DFT (PBEsol) gives Al3Ga2InP6 (space group Cm, no. 8) a volume of 21 Å3/atom.
As measured, AsCa3N (Pnma) has a volume of 21.59 Å³/atom (diffraction). DFT-LDA gives AsCa3N (space group Pm-3m, no. 221) a volume of 20 Å3/atom.
In experiments on MgCr2O4 (Fd-3m) at ambient pressure, the volume is 10.32 Å³/atom (293 K, diffraction). r²SCAN+rVV10 predicts that MgCr2O4 (space group Fd-3m) (at 5 GPa) has a volume of 10 Å3/atom.
PET-OMAD-S (machine-learned potential) predicts that N2NbV (space group P3m1, no. 156) ((0001) plane strained biaxially by -1%) has a volume of 9 Å3/atom.
Measurements on Si (Fd-3m) find a volume of 20.02 Å³/atom (diffraction). DFT (PBEsol) gives Si (space group Pm-3m, no. 221) a volume of 16 Å3/atom.
DFT (r2SCAN) predicts that BiNa6Sb (space group P-6m2, no. 187) has a volume of 30 Å3/atom.
GFN1-xTB (tight binding) predicts that B7N8Sb (space group Imm2, no. 44) has a volume of 10 Å3/atom.
SevenNet-0 (machine-learned potential) gives Fe2Pb2Sm (space group I4/mmm, no. 139) a volume of 21 Å3/atom.
When unstrained InS (Pnnm) is measured, the volume is 23.29 Å³/atom (diffraction). DFT (PBEsol) predicts that orthorhombic InS ((001) plane strained biaxially by -0.75%) has a volume of 23 Å3/atom.
Experimentally, HfN (Fm-3m) has a volume of 11.53 Å³/atom (diffraction). DFT (PBE) gives HfN (space group P63mc) a volume of 15 Å3/atom.
Measurements on Pd (Fm-3m) find a volume of 14.71 Å³/atom (diffraction). AM05 gives dhcp Pd (space group P63/mmc, no. 194) a volume of 15 Å3/atom.
PET-OMat-S (machine-learned potential) predicts that O2PbSeZr (space group P4/mmm, no. 123) (at 7.5 gigapascals) has a volume of 18 Å3/atom.
PET-OMAD-S (machine-learned potential) predicts that Ge3Si2 (space group R-3m) (+2.4% biaxial strain in the (0001) plane) has a volume of 22 Å3/atom.
PET-OMat-S+D3(BJ) (machine-learned potential) gives S3Se3Sn2Ti (space group P3m1, no. 156) a volume of 23 Å3/atom.
WC predicts that LaYN2 (space group C2/m) has a volume of 16 Å3/atom.
In the lab, YBi2O4Cl (P4/mmm) shows a volume of 16.46 Å³/atom (diffraction). DFT (PBE) gives YBi2O4Cl (space group P4/mmm) a volume of 17 Å3/atom.
DFT (PBE) predicts that HfSe2 (space group P21/c, no. 14) has a volume of 24 Å3/atom.
When CSi (R3m) is measured, the volume is 10.35 Å³/atom (diffraction). DFT (PBEsol) gives CSi (space group Cm, no. 8) a volume of 10 Å3/atom.
DFT (PBEsol) predicts that HfO8Si2Zr (space group I-4m2, no. 119) has a volume of 11 Å3/atom.
PET-OMAD-S (machine-learned potential) predicts that In2PSb (space group P3m1, no. 156) has a volume of 30 Å3/atom.
PET-OMat-S (machine-learned potential) predicts that GeO4Si (space group Cmmm, no. 65) (uniaxial strain ε = +1% along [010]) has a volume of 9 Å3/atom.
DFT (PBEsol) predicts that Cu2Sc (space group I4/mmm, no. 139) (at 5 gigapascals) has a volume of 14 Å3/atom.
DFT (PBE) predicts that C2HfNb (space group P-6m2, no. 187) has a volume of 12 Å3/atom.
Experiment gives O3RbTa (C2/m) a volume of 16.53 Å³/atom (diffraction). SevenNet-l3i5 (machine-learned potential) predicts that O3RbTa (space group Amm2, no. 38) has a volume of 14 Å3/atom.